Computed values

Se2SnTaTe2 (Cm)
functional: PBE+D3(BJ)
mean distance from the Sn site to its 6 nearest neighbours: 2.884 Å

AlCMn3 (Pm-3m), moments aligned ferromagnetically
functional: TPSS
density of states within about 0.4 eV of the Fermi level: 0.811 states/eV per atom
spin polarisation near the Fermi level: -34.34 %
largest spin moment on one atom: 1.360 μB
experiment: AlCMn3 (perovskite type, Pm-3m): ordered moment 1.25 μB (for Mn)

CrN2Ta (P3m1), lattice parameters set to TaNbN2 values
functional: LDA
net moment: 0.43 μB/atom

As4Br3P3, nanosheet, uniaxial strain of +2.4% parallel to the shortest primitive vector
functional: revTPSS
remark: doubtful
ionization energy: 5.46 eV

ordered Ga0.5Al0.5As (P3m1)
functional: PBEsol
density: 4.484 g/cm³
mean distance to the nearest neighbour: 2.454 Å
lattice constant a: 4.000 Å
lattice constant c: 6.587 Å
mean distance from the As site to its 4 nearest neighbours: 2.457 Å

ordered Sn0.125Ge0.125Si0.75 (R3m)
functional: PW91
elastic constant C33: 156.2 GPa
elastic constant C44: 47.31 GPa
Poisson's ratio (Hill average): 0.221
Vickers hardness (empirical estimate): 7.799 GPa
longitudinal speed of sound in a polycrystal: 6.599 km/s
transverse speed of sound in a polycrystal: 3.950 km/s

BaSrTi2O6 (BST50) (Amm2), (010) biaxial strain, ε = +0.5%
functional: CHGNet 0.3.0+D3(BJ) (machine-learned potential)
volume: 12.7 Å³/atom

Si2GeO6 (C222), +2% biaxial strain in the (001) plane
functional: rigid-ion Morse (force field)
energy relative to the unstrained cell: 4.766 meV/atom
mean in-plane stress, positive in tension: 2.547 GPa

beta-titanium
functional: GFN1-xTB (tight binding)
volume: 17.7 Å³/atom
experiment: volume 17.68 Å³/atom (298 K, diffraction)

Bi2Ge2Te5 (R3m)
functional: rev-vdW-DF2
lattice constant a: 4.288 Å
lattice constant c: 53.99 Å
density: 6.962 g/cm³
mean distance to the nearest neighbour: 2.990 Å
shortest distance from Ge to its first shell of neighbours: 2.848 Å
longest distance from Ge to its first shell of neighbours: 2.857 Å
experiment: Bi2Ge2Te5 (trigonal, P-3m1): density 7.244 g/cm³ (from X-ray cell)

Ga2InN3 (R3), (0001) biaxial strain, ε = -1.2%
functional: PBE
strain normal to the (0001) plane: 0.662 %

Al5AuS8 (F-43m)
functional: PBE
hole mass (harmonic mean over directions): 0.946 m_e
shear modulus (Hill average): 33.86 GPa
Young's modulus (Hill average): 89.93 GPa
elastic constant C11: 112.9 GPa
elastic constant C12: 74.32 GPa

CGeNb2 (R-3m)
functional: r2SCAN
density of states within about 0.2 eV of the Fermi level: 0.561 states/eV per atom
mean Fermi velocity: 5.064 10⁵ m/s

spinel AlO4V2 (Fd-3m)
functional: PBE+rVV10L+U
density of states within about 0.4 eV of the Fermi level: 0.585 states/eV per atom

Nb6PtAu (Pm-3)
functional: r2SCAN
volume: 17.5 Å³/atom

zinc-blende boron nitride
functional: r2SCAN+D3(BJ)
volume: 5.8 Å³/atom
experiment: volume 5.91 Å³/atom (diffraction)